Computed values

Q: What does HSE06 hybrid DFT give for TaNbO5 [Pnma]?
A: The computed least direct gap is 3.94 eV, the computed band gap with spin-orbit coupling is 3.93 eV and the computed least direct gap with spin-orbit coupling is 3.93 eV.

Q: What does HSE06 hybrid DFT give for ScIrF6 [R-3, No. 148]?
A: The computed least direct gap is 4.30 eV, the computed band gap with spin-orbit coupling is 3.87 eV and the computed least direct gap with spin-orbit coupling is 4.02 eV.

Task: estimate the HSE06 hybrid DFT result for C2H3CdCl2N3S [P2_1/c, No. 14].
Answer: computed least direct gap 4.92 eV and computed band gap with spin-orbit coupling 4.92 eV

Task: estimate the HSE06 hybrid DFT result for Cd4MnTe4Se [I-4].
Answer: computed least direct gap 1.85 eV and computed band gap with spin-orbit coupling 1.66 eV

Q: What does HSE06 hybrid DFT give for RhIr(BO3)2 [R-3, No. 148]?
A: The computed least direct gap is 3.04 eV, the computed band gap with spin-orbit coupling is 2.91 eV and the computed least direct gap with spin-orbit coupling is 2.91 eV.

Q: What does HSE06 hybrid DFT give for CoMnCr2O6 [R3, No. 146]?
A: The computed least direct gap is 2.64 eV.

Task: estimate the r²SCAN+rVV10 result for C8H6N3NaO2 [C2/c, No. 15].
Answer: computed least direct gap 3.35 eV

Task: estimate the HSE06 hybrid DFT result for rock-salt strontium monoxide.
Answer: computed least direct gap 4.89 eV and computed band gap with spin-orbit coupling 4.77 eV
In the lab, SrO (Fm-3m) shows a smallest direct gap of 5.79 eV (NaCl structure, 2 K, at X) and a band gap of 5.7 eV.